DFT results

formula  space group  case  observed  method  remark  result
CdIn2GeAs4  I-42m  Pb_{Ge} center, 1 of 4 replaced  -  revPBE0  doubtful  computed largest energy gap near the Fermi level 0.688 eV; computed gap between the highest occupied and lowest unoccupied levels 0.688 eV
Zn2SeTe  Cm  S substituting for Te (site 2 of 3), 1 in 9  undoped ZnSe0.5Te0.5 (alloy, F-43m): band gap 2.3 eV  BLYP  -  computed largest energy gap near the Fermi level 0.984 eV; computed gap between the highest occupied and lowest unoccupied levels 0.984 eV
CsCuC2  P42/mmc  N substituting for C, 1 in 16  -  LDA  -  computed largest energy gap near the Fermi level 1.441 eV; computed gap between the highest occupied and lowest unoccupied levels 0.000 eV
hexagonal K2HfH6  P-62m  K-site Rb, 16.7% Rb-doped  -  mBEEF  -  computed largest energy gap near the Fermi level 4.325 eV; computed gap between the highest occupied and lowest unoccupied levels 4.325 eV
magnesium cadmium zinc oxide Mg3Cd4ZnO8  Pmm2  neutral V_{O} center (next to 1 Cd and 5 Mg), 32 atoms per supercell  -  GW (G0W0 from r²SCAN)  -  computed largest energy gap near the Fermi level 1.273 eV; computed gap between the highest occupied and lowest unoccupied levels 1.273 eV
Ba2GeTe2F2  P-4m2  neutral Te_{Ge} center, 28 atoms per supercell  -  HSE06  -  computed largest energy gap near the Fermi level 1.042 eV; computed gap between the highest occupied and lowest unoccupied levels 1.042 eV
YAlO3  Pnma  -  -  LDA  -  computed largest energy gap near the Fermi level 5.588 eV; computed gap between the highest occupied and lowest unoccupied levels 5.588 eV
magnesium bismuth oxide MgBiO3  R3  Ca_{Mg} center (site 1 of 2), 1 of 8 replaced  -  HISS  -  computed largest energy gap near the Fermi level 2.584 eV; computed gap between the highest occupied and lowest unoccupied levels 2.584 eV
ZrSn4S4Se6  P3m1  P_{Se} center (site 4 of 6), 1 of 18 replaced  -  HSE06+D3(BJ)  doubtful  computed largest energy gap near the Fermi level 0.814 eV; total spin moment ms of the cell 0.000 Bohr magnetons; highest spin moment of any atom 0.000 Bohr magnetons
In3Al2NP4  Cm  neutral V_{P} center (next to 2 Al and 2 In), 30 atoms per supercell  -  HSE06  doubtful  computed largest energy gap near the Fermi level 0.546 eV
tetragonal SiS2  I-42d  Pd substituting for Si, 1 in 8  -  B1WC  -  computed largest energy gap near the Fermi level 1.999 eV; computed gap between the highest occupied and lowest unoccupied levels 1.133 eV; total spin moment ms of the cell 2 Bohr magnetons; highest spin moment of any atom 0.575 Bohr magnetons
Ga4P3As  R3m  -  GaP0.75As0.25 (alloy, F-43m): band gap 2.12 eV (300 K, indirect, single-crystal epitaxial film, optical measurement)  HSE06  -  computed largest energy gap near the Fermi level 2.036 eV; computed gap between the highest occupied and lowest unoccupied levels 2.036 eV
cadmium mercury zinc selenide Cd3HgZn2Se6  Cm  -  -  DD-PBE0  -  computed largest energy gap near the Fermi level 1.349 eV; computed gap between the highest occupied and lowest unoccupied levels 1.349 eV
indium gallium phosphide In3Ga4P7  R3m  -  -  PBEsol  -  computed largest energy gap near the Fermi level 0.732 eV; computed gap between the highest occupied and lowest unoccupied levels 0.732 eV
gallium arsenide GaAs  P42/mnm  Ge_{As} center, 1 of 16 replaced  undoped GaAs (phase not stated): band gap 1.4 eV (cesiated surface)  PBEsol  -  computed largest energy gap near the Fermi level 0.404 eV; computed gap between the highest occupied and lowest unoccupied levels 0.000 eV
potassium strontium thorium sulfide K2SrThS4  P2/m  neutral V_{K} center (site 2 of 2), 48 atoms per supercell  -  r²SCAN+rVV10  -  computed largest energy gap near the Fermi level 2.779 eV; computed gap between the highest occupied and lowest unoccupied levels 0.000 eV
CdIn2SeTe3  P1  -  -  DD-RSH-CAM  -  computed largest energy gap near the Fermi level 1.826 eV; computed gap between the highest occupied and lowest unoccupied levels 1.826 eV
In4Ga4Se5Te3  Pm  -  -  M08-SO  -  computed largest energy gap near the Fermi level 2.495 eV; computed gap between the highest occupied and lowest unoccupied levels 2.495 eV
pyrite-type GeN2  Pa-3  Cl_{Ge} center, 1 of 8 replaced  -  HSE06  doubtful: the moment doesn't fit the electron count, so bands are partly filled on this k-mesh  computed largest energy gap near the Fermi level 1.055 eV; computed gap between the highest occupied and lowest unoccupied levels 0.000 eV; total spin moment ms of the cell 0.750 Bohr magnetons; highest spin moment of any atom 0.293 Bohr magnetons
gillardite (H6Cu3NiO6Cl2)  -  neutral O_{i} center, 36 atoms per supercell  -  GW (G0W0 from r²SCAN)  doubtful  computed largest energy gap near the Fermi level 2.985 eV; computed gap between the highest occupied and lowest unoccupied levels 2.985 eV
GaAl5As3Sb3  Cm  neutral Ga-on-Al antisite (site 2 of 5), 24-atom cell  -  mBJ  -  computed largest energy gap near the Fermi level 1.221 eV; computed gap between the highest occupied and lowest unoccupied levels 1.221 eV
HZnOF  Pnma  Hg_{Zn} center, 1 of 8 replaced  undoped HZnOF (Pna21): optical gap 3.6 eV (298 K, direct transition assumed in Tauc analysis, UV-Vis Tauc plot)  LC-ωPBE+SOC  -  computed largest energy gap near the Fermi level 9.380 eV; computed gap between the highest occupied and lowest unoccupied levels 9.380 eV
In3Ga2P3Sb2  Cm  Hg_{Ga} center (next to 2 P and 2 Sb), 1 of 6 replaced  -  HSE06  -  computed largest energy gap near the Fermi level 0.229 eV; computed gap between the highest occupied and lowest unoccupied levels 0.000 eV
MgMoF6  P-31c  -  -  HSE06  doubtful  computed largest energy gap near the Fermi level 2.220 eV
beryllium lead zinc sulfide BePbZn6S8  Cm  neutral V_{S} center (site 3 of 8), 32 atoms per supercell  -  r²SCAN+rVV10  -  computed largest energy gap near the Fermi level 0.971 eV; computed gap between the highest occupied and lowest unoccupied levels 0.275 eV
Na2GeSe3  P21/c  -  band gap 2.6 eV (absorption edge in optical transmission)  HSE06  -  computed largest energy gap near the Fermi level 2.669 eV; computed gap between the highest occupied and lowest unoccupied levels 2.669 eV
chalcopyrite ZnGeP2  I-42d  Cu_{Zn} center, 1 of 10 replaced  undoped ZnGeP2 (I-42d): band gap 2.0 eV (single crystal, absorption edge and electroreflectance)  HSE06  -  computed largest energy gap near the Fermi level 1.677 eV; computed gap between the highest occupied and lowest unoccupied levels 0.000 eV
SrNbNO2  P4mm  Ba substituting for Sr, 1 in 8  undoped SrNbNO2 (perovskite, I4/mcm): band gap 1.8 eV (powder, UV-vis diffuse reflectance spectroscopy)  BEEF-vdW  -  computed largest energy gap near the Fermi level 2.109 eV; computed gap between the highest occupied and lowest unoccupied levels 2.109 eV
BaCu2GeS3Se  P1  neutral V_{Se} center, 32 atoms per supercell  -  LC-ωPBE+SOC  -  computed largest energy gap near the Fermi level 6.591 eV; computed gap between the highest occupied and lowest unoccupied levels 6.591 eV
Cd7STe6  R3m  -  -  r2SCAN  -  computed largest energy gap near the Fermi level 0.795 eV; computed gap between the highest occupied and lowest unoccupied levels 0.795 eV
Ruddlesden–Popper Sr3Ti2O7  I4/mmm  Lu substituting for Sr (12-fold site), 1 in 6  undoped Sr3Ti2O7 (layered perovskite, I4/mmm): band gap 3.2 eV  HSE06  doubtful  computed largest energy gap near the Fermi level 3.493 eV; total spin moment ms of the cell 0.000 Bohr magnetons; highest spin moment of any atom 0.000 Bohr magnetons
Ge3Si11  Cm  Mg_{Si} center (site 4 of 11), 4.55% Mg substitution  -  TASK  -  computed largest energy gap near the Fermi level 0.470 eV; computed gap between the highest occupied and lowest unoccupied levels 0.000 eV